First-principles data

1. Au3Ag3Sn2 (space group P-6m2): PBE (remark: doubtful) density of states within about 0.4 eV of the Fermi level 0.276 states/eV per atom
2. TaWS3Se (space group P3m1), Cl substituting for S (site 2 of 3), 1 in 12: r2SCAN+D3(BJ) density of states within about 0.4 eV of the Fermi level 0.342 states/eV per atom
3. iron diantimonide(110) surface (space group Pnnm), slab thickness = 8.6 Å: PBE (remark: doubtful) work function 4.29 eV
4. lithium calcium orthosilicate (space group I-42m): r2SCAN volume 10.2 Å³ per atom [expt.: volume 10.33 Å³/atom (diffraction)]
5. zinc-blende SiGe (space group F-43m), (110) surface, 11.9 Å film, hydrogen-capped: HSE06 ionization potential 4.87 eV
6. Ge3Sb2Se3Te3 (space group Cm), V_Te^{×} (next to 2 Ge and 3 Sb), 33-atom simulation cell: mBJ calculated widest gap near the Fermi level 0.386 eV, calculated gap between filled and empty levels 0.000 eV
7. Nd2SbO2(101) surface (space group I4/mmm), slab thickness = 3.8 Å: SevenNet-l3i5 (machine-learned potential) surface energy 0.69 J/m²
8. SnPS3 (space group R-3), two-dimensional structure, thickness of 2 layers: LDA ionization potential 5.74 eV
9. Sn3PtSe8 (space group C2/m), two-dimensional structure, thickness of 2 layers: rev-vdW-DF2 calculated band gap 0.82 eV
10. TiNbGe2 (space group Cmmm): PBE density of states within about 0.2 eV of the Fermi level 0.519 states/eV per atom
11. SnSi3O8 (space group C2/m): PBE volume 9.1 Å³ per atom
12. Ge2N2O (space group Cmc21), H_O, doped with 16.7% hydrogen: PBEsol net spin moment of the cell 0.989 μB, largest spin moment on one atom 0.203 μB
13. rock-salt indium monophosphide(001) surface (space group Fm-3m), slab thickness = 10.9 Å: PBE work function 4.64 eV [expt.: InP (zincblende, F-43m): work function 4.65 eV]
14. Ga3AsSb2 (space group Imm2), (100) surface, 8.6 Å film: PBE mean distance to the nearest neighbour 2.552 Å, distance between the film's outermost nuclei 7.118 Å, shortest distance between two atoms 2.470 Å
15. Pb4SSe2Te (space group Cm): WC (remark: doubtful: it includes the strain energy of another functional's geometry) energy of formation -0.43 eV per atom
16. Th2Cd (space group I4/mcm): PBEsol density of states within about 0.4 eV of the Fermi level 1.160 states/eV per atom
17. Bi2FeAlO6 (space group R3): PW91 largest spin moment on one atom 4.018 μB
18. Mg2Zn2STe3 (space group Cm): PBEsol volume 27.8 Å³ per atom
19. Heusler MnCo2Si(110) surface (space group Fm-3m), slab thickness = 3.9 Å: PBEsol work function 4.73 eV
20. Ga2AlP3(11-20) surface (space group P3m1), slab thickness = 3.8 Å: PBE+D3 calculated band gap 1.99 eV
21. YSc2AlN4 (space group Pmmm): LDA mean distance from Al to its 6 nearest neighbours 2.148 Å
22. titanium orthosilicate(100) surface (space group Pmn21), slab thickness = 4.2 Å: PBEsol electron affinity 6.04 eV
23. Ti4VCN4(001) surface (space group Immm), slab thickness = 22.3 Å: PBEsol work function 3.40 eV
24. Si2N2O (space group Cmc21), (010) surface, 5.5 Å film: LDA ionization potential 6.65 eV